First-principles data

When anatase-type ZrO2 (I41/amd) is calculated with r²SCANh, the calculated band gap is 5.38 eV. When ZrO2 (phase not stated) is measured, the band gap is 5.8 eV.
We ran HSE06 hybrid DFT on rhombohedral LiSbO₃ (lithium antimonate) (R3c) and found that its calculated band gap is 3.78 eV.
When tetragonal Ba₃OTe₂ (P4/nmm) is calculated with HSE06 hybrid DFT, the calculated band gap is 1.21 eV.
When LiFeSiO4 (Pna21) is calculated with HSE06 hybrid DFT, the calculated band gap is 4.41 eV.
When monoclinic In₂SiO₅ (C2/c) is calculated with PBE0, the calculated band gap is 4.24 eV.
When monoclinic CuAlTeSe (Cc) is calculated with DD-RSH-CAM with spin-orbit coupling, the calculated band gap is 2.63 eV.
We ran r2SCAN meta-GGA on orthorhombic Pd₈CuSb₂ (Immm) and found that its calculated band gap is 0.00 eV.
We ran r²SCAN+U on Ni2SiO4 (Fd-3m) and found that its calculated band gap is 3.68 eV.
We ran HSE06 hybrid DFT on orthorhombic Cu₂CdSnTe₂S₂ (Fmm2) and found that its calculated band gap is 0.56 eV.
We ran HSE06 hybrid DFT on ZnCN2 (P42/mmc) and found that its calculated band gap is 3.86 eV. As measured, ZnCN2 (I-42d) has a band gap of 4.32 eV (indirect gap).
When chalcopyrite-ordered GaSb₀.₅As₀.₅ is calculated with DD-RSH-CAM with spin-orbit coupling, the calculated band gap is 1.15 eV. Experiment gives GaSb0.5As0.5 (alloy, F-43m) a band gap of 0.81 eV.
When hexagonal KCuTe (P6₃/mmc) is calculated with HSE06 hybrid DFT, the calculated band gap is 1.61 eV.
We ran r²SCAN+rVV10 on monoclinic MnIr₂ (Cm) and found that its calculated band gap is 0.00 eV.
When AgIn3P2Se2 (P-4m2) is calculated with DD-r²SCANH with spin-orbit coupling, the calculated band gap is 0.95 eV.
We ran r²SCAN+rVV10 on GeCl4 (P21/c) and found that its calculated band gap is 4.60 eV.
We ran DD-r²SCANH with spin-orbit coupling on monoclinic YTa₃O₉ (P2₁/m) and found that its calculated band gap is 5.58 eV.
We ran HSE06 hybrid DFT on orthorhombic Ba₂Ta₂O₇ (Cmcm) and found that its calculated band gap is 4.42 eV.
When Zn3Al2Te6 (C2) is calculated with TASK, the calculated band gap is 2.74 eV.
When Cd4ZnS5 (Cmc21) is calculated with TASK, the calculated band gap is 2.92 eV.
We ran HSE06 hybrid DFT on orthorhombic CsCu₅Se₃ (Pmma) and found that its calculated band gap is 0.95 eV. Experimentally, it has a band gap of 1.4 eV (optical absorption).
We ran HSE06 hybrid DFT on monoclinic Al₂Se₂S (Cc) and found that its calculated band gap is 3.68 eV.
When elpasolite cesium sodium bismuth chloride is calculated with HSE06 hybrid DFT, the calculated band gap is 4.69 eV. Measurements on it find an optical gap of 3.42 eV (UV-vis absorption).
When tetragonal ordered LiSn₀.₅Si₀.₅S₂ (I4̄2m) is calculated with G0W0 with spin-orbit coupling, the calculated band gap is 2.69 eV.
We ran HSE06 hybrid DFT on monoclinic YIn₃N₄ (Cm) and found that its calculated band gap is 1.34 eV.
When cubic La₃Cu₃Sb₄ (I4̄3d) is calculated with HSE06 hybrid DFT, the calculated band gap is 0.54 eV.
We ran HSE06 hybrid DFT on beta-zinc molybdate and found that its calculated band gap is 3.56 eV. In the lab, ZnMoO4 (P2/c) shows a band gap of 3.22 eV (wolframite).
When cubic Zn₃BeTe₄ (P4̄3m) is calculated with HSE06 hybrid DFT, the calculated band gap is 2.78 eV.
When tetragonal CaTi₄O₉ (P4/n) is calculated with DD-r²SCANH, the calculated band gap is 5.35 eV.
When tetragonal Ba₄Bi₂O (I4mm) is calculated with HSE06 hybrid DFT, the calculated band gap is 1.11 eV.
We ran HSE06 hybrid DFT on monoclinic CsAs₃O₈ (C2/c) and found that its calculated band gap is 4.65 eV.
We ran evGW0 on chalcopyrite magnesium germanium phosphide and found that its calculated band gap is 2.39 eV. In the lab, MgGeP2 (sphalerite, F-43m) shows a band gap of 2.0 eV.
When orthorhombic TbNiGa₄ (Cmcm) is calculated with r2SCAN meta-GGA (remark: 4f levels left out), the calculated band gap is 0.00 eV.